With PET-OMat-S (machine-learned potential), we obtain for SnSi4Ge5 (space group I-4) (remark: without LO-TO splitting) a highest Γ-point phonon frequency of 387 cm^-1.
With PET-OMat-S (machine-learned potential), we obtain for 2H-SiC (biaxial ε$_{∥}$ = -0.75%, (0001) plane) (remark: without LO-TO splitting) a highest Γ-point phonon frequency of 814 cm^-1. Measurements on unstrained SiC (3-layer polytype, F-43m) find a highest zone-centre phonon of 795 cm⁻¹ (Raman).
With MACE-MPA-0 (machine-learned potential), we obtain for Sb$_{2}$FeAlO$_{6}$ (space group C2/m) (remark: without LO-TO splitting) a highest Γ-point phonon frequency of 705 cm^-1.
Calculations on ordered InGa$_{0.5}$Al$_{0.5}$Se$_{3}$ (space group R3) with MACE-MPA-0 (machine-learned potential) (remark: without LO-TO splitting) yield a highest Γ-point phonon frequency of 241 cm^-1.
Calculations on sphalerite-type CdTe (biaxial ε$_{∥}$ = -2%, (001) plane) with DFT-PBEsol (remark: without LO-TO splitting) yield a highest Γ-point phonon frequency of 148 cm^-1. Measurements on unstrained CdTe (F-43m) find a highest zone-centre phonon of 141 cm⁻¹ (Raman scattering).
Calculations on Pb2ZrTiO6 (space group I4mm) with DFT-PBEsol (remark: without LO-TO splitting) yield a highest Γ-point phonon frequency of 799 cm^-1.
With PET-OMat-S (machine-learned potential), we obtain for ordered Si$_{0.5}$Ge$_{0.5}$ (space group P$\bar{6}$m2) (remark: without LO-TO splitting) a highest Γ-point phonon frequency of 474 cm^-1. As measured, Si0.5Ge0.5 (diamond-type random alloy, Fd-3m) has a highest zone-centre phonon of 490 cm⁻¹ (film, 300 K, Raman scattering).
With SevenNet-0 (machine-learned potential), we obtain for fluorite-type CoSi2 (space group Fm-3m) (+1% uniaxial strain along [111]) (remark: without LO-TO splitting) a highest Γ-point phonon frequency of 322 cm^-1.
Calculations on SnHgCO (space group R3m) (shear strain of +5.4% between the [1$\bar{1}$00] and [0001] directions) with MACE-MPA-0 (machine-learned potential) (remark: without LO-TO splitting) yield a highest Γ-point phonon frequency of 558 cm^-1.
Calculations on omega-phase Ti (biaxial ε$_{∥}$ = +1.6%, (11$\bar{2}$0) plane) with MACE-MPA-0 (machine-learned potential) (remark: without LO-TO splitting) yield a highest Γ-point phonon frequency of 170 cm^-1.
With DFT-PBE, we obtain for a nanosheet of Pt$_{3}$Te$_{2}$ (in-plane ε$_{xx}$ = ε$_{yy}$ = +1%) (remark: without LO-TO splitting) a highest Γ-point phonon frequency of 200 cm^-1.
Calculations on 1T-HfS$_{2}$ ((0001) in-plane biaxial strain of +2%, no out-of-plane cell relaxation) with PBE+D3(BJ) (remark: without LO-TO splitting) yield a highest Γ-point phonon frequency of 321 cm^-1. Experimentally, unstrained HfS2 (1T, P-3m1) has a highest zone-centre phonon of 337.4 cm⁻¹ (single crystal, 300 K, Raman scattering).